compound; symmetry; case; method; remark; result; observed
AgCuIn2S4; I-4; -; r2SCAN+rVV10+SOC; -; volume 22.5 Å3/atom; -
V2Co2SiGe; P-4m2; -; B3PW91; -; theoretical energy gap 1.89 eV; -
YZr3; P-6m2; -; LDA (VWN); -; "electronic density of states near the Fermi level (within about 0.2 eV) 1.143 states/eV per atom; average electron speed at the Fermi level 2.310 10⁵ m/s"; -
MgCdTe2; P-4m2; -; PET-MAD-S 1.6 (machine-learned potential); -; volume 34.4 Å3/atom; -
YMn2Ge2; I4/mmm; -; r2SCAN; without LO-TO splitting; ω_max(Γ) 250 1/cm; -
orthorhombic KNbO3; -; +1.6% (010) biaxial strain, out-of-plane dimension fixed; r2SCAN+D3(BJ)-ATM; without LO-TO splitting; ω_max(Γ) 608 1/cm; unstrained KNbO3 (orthorhombic perovskite, Amm2): highest zone-centre phonon = 600 cm⁻¹ (ceramic, 300 K, Raman)
NaAgS; P4/nmm; -; HSE06; -; "density ρ 4.512 g/cm3; average nearest-neighbor distance 2.740 angstrom; unit-cell edge length a 4.138 angstrom; unit-cell parameter c 7.002 angstrom; average Ag-site bond length (4 nearest neighbors) 2.699 angstrom"; -
Au2CuAl3; P-3m1; -; vdW-DF; -; volume 17.1 Å3/atom; -
SrCuSbF; P4/nmm; -; LDA; doubtful: it includes the strain energy of another functional's geometry; formation energy -1.79 eV atom⁻¹; -
YZr4O9; P1; -; MS-PBEl; -; electronic density of states near the Fermi level (within about 0.4 eV) 0.291 states/eV per atom; -
Ni8SnGe; C2/m; -; MACE-MPA-0 (machine-learned potential); -; formation energy 0.02 eV atom⁻¹; -
gamma-Mg2GeO4; -; -; vdW-DF2; -; volume 10.7 Å3/atom; volume = 10.01 Å³/atom (diffraction)
Ba2TlInSb2; Cm; -; LDA; doubtful: it includes the strain energy of another functional's geometry; formation energy -0.70 eV atom⁻¹; -
Hf2CrMn3; R-3m; uniaxially strained by -0.75% along [1-100]; r2SCAN; doubtful; minimum optical phonon frequency ω_min at the Γ point (imaginary modes negative) 139.3 1/cm; -
CdCN2; R-3m; uniaxially strained by -1.5% along [11-20]; r2SCAN+rVV10; -; theoretical min. direct gap 2.758 eV; -
BiGaO3; R3c; -; r2SCAN; -; "density ρ 8.926 g/cm3; average nearest-neighbor distance 2.009 angstrom; unit-cell edge length a 5.536 angstrom; unit-cell parameter c 13.74 angstrom; average Ga-site bond length (6 nearest neighbors) 2.010 angstrom"; -
B4NAs3; Pmm2; -; HSE03; -; theoretical energy gap 0.65 eV; -
Pb3CdSe2Te2; R3m; -; PET-MAD-S 1.6 (machine-learned potential); -; volume 39.5 Å3/atom; -
CsLiZnS2; I-4m2; -; HLE16; -; theoretical energy gap 3.87 eV; -
LaTiBN; P4/nmm; -; PBEsol; without LO-TO splitting; ω_max(Γ) 1065 1/cm; -
Rb2H2S; I4/mmm; -; r2SCAN; -; electron effective mass 0.51 mₑ; -
Zr2TiVN4; I4/mmm; -; SevenNet-0 (machine-learned potential); not the ground state; bulk elastic modulus 289 GPa; -
Ag2CdSiSe4; I-42m; -; PET-OMAD-S (machine-learned potential); -; formation energy -0.31 eV atom⁻¹; -
Co2Ge2STe3; R3m; lattice parameters set to Sn2Ge2STe3 values; HSE06; -; theoretical energy gap 0.00 eV; -